Calculated properties

| Formula | Symmetry | System | Functional | Remark | Result | measured |
|---|---|---|---|---|---|---|
| CaCu2O3 | Pmmn | (100) surface, 8.1 Å film | DFT (r2SCAN) | - | valence band maximum below the vacuum level 4.31 eV | - |
| SrRhGeSi2 | I4mm, No. 107 | - | DFT-PBEsol | - | DOS within ~0.4 eV of E_F 0.372 states/eV per atom | - |
| Pt4Pd4Bi(1 0 0) surface | I4/mmm, No. 139 | 8.5 Å film | DFT (r2SCAN) | - | average nearest-neighbor distance 2.713 angstrom; z_max − z_min of the slab's atomic positions 7.042 angstrom; smallest interatomic separation 2.667 angstrom | - |
| WMo2S6 | Cm | sheet, 4 layers | DFT (LDA) | - | harmonic average of the effective mass of holes over crystal directions 0.824 m0 | - |
| Al4Ti2C5 | R-3m, No. 166 | neutral V_Ti defect, 33-atom cell, from the pure elements | SevenNet-l3i5 (machine-learned potential) | - | E_form 7.47 eV | - |
| HgZn7S6Se2 | P3m1 | neutral Se vacancy (site 2 of 2), 48-atom cell, from the pure elements | DFT (r2SCAN) | - | E_form 3.82 eV | - |
| CuIn3(0 1 0) surface | P2_1/m, No. 11 | 11.8 Å film | DFT (r2SCAN) | - | average nearest-neighbor distance 2.729 angstrom; z_max − z_min of the slab's atomic positions 11.12 angstrom; smallest interatomic separation 2.692 angstrom | - |
| Y3Au2Ag | P4/mmm, No. 123 | neutral V_Au defect, 24-atom cell | DFT-PBEsol | - | DOS within ~0.4 eV of E_F 0.785 states/eV per atom | - |
| HfTi2Al4 | I4/mmm | (101) surface, 16.6 Å film | r²SCAN+SOC | - | DOS within ~0.2 eV of E_F 0.792 states/eV per atom | - |
| TlPO3(0 0 1) surface | P2_1/c, No. 14 | 12.1 Å film | hybrid DFT (HSE06) | - | calculated smallest direct gap 5.254 eV | - |
| Nb2CP | P6_3/mmc, No. 194 | - | DFT-PBEsol | - | DOS within ~0.4 eV of E_F 0.342 states/eV per atom | - |
| diamond cubic Sn | - | Rh_Sn defect, 1 in 32 | PET-OMat-S (machine-learned potential) | - | substitution energy 0.77 eV | - |
| NbMo3 | Fm-3m | (110) surface, 4.5 Å film | HSE12s | doubtful: it includes the strain energy of another functional's geometry | γ_surf 3.07 J m-2 | - |
| V4InGaC2 | P-6m2 | (11-20) surface, 7.4 Å film | DFT (r2SCAN) | - | DOS within ~0.2 eV of E_F 0.678 states/eV per atom | - |
| UAs | Fm-3m | - | MS-PBEl | - | cell volume per atom 23.4 A^3/atom | volume 23.96 Å³/atom (diffraction) |
| Hf9Zr3N5F | Cm, No. 8 | middle pair | HISS | doubtful: it includes the strain energy of another functional's geometry | binding energy E_b of the defect pair (negative for attraction) -0.024 eV | - |
| Al2B2P3As | P3m1 | (11-20) surface, 5.3 Å film | DFT-PBEsol | - | valence band maximum below the vacuum level 5.02 eV | - |
| β-Cu3V2O8 | - | Si_V defect, 1 in 4 | DFT (r2SCAN) | not the ground state | substitution energy 0.95 eV | - |
| Sc2C3N6 | C2/m, No. 12 | neutral V_C defect (site 1 of 2), 33-atom cell | hybrid DFT (HSE06) | - | calculated maximum bandgap in the neighbourhood of the Fermi energy 2.367 eV; calculated HOMO-LUMO energy gap ΔE_HL 0.461 eV | - |
| Ba3Au4 | R-3, No. 148 | - | HISS | - | DOS within ~0.4 eV of E_F 0.489 states/eV per atom | - |
| hexagonal GaTe | P63/mmc | Mn substituting for Te, 1 in 16 | HSE06+D3(BJ) | - | calculated HOMO-LUMO energy gap ΔE_HL 0.195 eV; net spin magnetic moment per cell 3 μ_B; largest atomic spin magnetic moment 4.137 μ_B | - |
| Sr2CaGa2Ge2 | Immm, No. 71 | - | DFT-PBEsol | - | cell volume per atom 25.7 A^3/atom | - |
| LaYAuZn | F-43m | Ag substituting for Au, 1 in 8 | hybrid DFT (HSE06) | - | DOS within ~0.4 eV of E_F 0.658 states/eV per atom | - |
| Cd2BiAsO6 | Cmc21 | - | r²SCAN+D3(BJ)-ATM | - | calculated maximum bandgap in the neighbourhood of the Fermi energy 2.784 eV; calculated HOMO-LUMO energy gap ΔE_HL 2.784 eV | - |